Computed values

When B₂AsSb (P-4m2, #115) (uniaxial strain ε = -2.25% along [001]) is calculated with HSE06 hybrid DFT, the calculated smallest valence-to-conduction band gap at the same k-point is 1.249 eV.
When ordered Cd₀.₄Zn₀.₆Te (I-4m2, #119) is calculated with r2SCAN+D3(BJ), the E_f is -0.5 eV per atom.
We ran HSE06 hybrid DFT on CaPdNiP₂ (I-4m2, #119) (uniaxial strain ε = +2.4% along [001]) (remark: without LO-TO splitting) and found that its highest-frequency Γ mode without LO–TO splitting is 402 1/cm.
We ran HSE06 hybrid DFT on TiRuFeGe (F-43m, #216) and found that its mean atomic volume is 13 Å³/atom.
When IrRh₃ (P-6m2, #187) is calculated with r2SCAN meta-GGA, the phonon contribution to the basal-plane electrical resistivity at 300 K is 12.07 uOhm cm, the c-axis resistivity due to electron-phonon scattering at 300 K is 8.750 uOhm cm, the electron-phonon coupling constant λ is 0.576 and the conduction-electron mean free path at 300 K is 4.218 nm.
We ran DFT (PBEsol) on ordered Rb₀.₂₅K₀.₇₅BrF (Amm2, #38) and found that its bulk elastic modulus is 23 GPa.
We ran r2SCAN meta-GGA on Na4SeS3 (P3m1) and found that its calculated band-gap energy is 1.3 eV.
We ran r2SCAN meta-GGA on CuBS₂ (I-42d, #122) and found that its theoretical density is 4.089 g/cc, its average nearest-neighbor distance is 2.027 angstrom, its unit-cell parameter a is 4.987 angstrom, its c is 9.043 angstrom and its average distance from the B site to its 4 nearest neighbors is 1.949 angstrom. Experiment gives it a = 5.044, c = 8.947 Å (powder X-ray diffraction).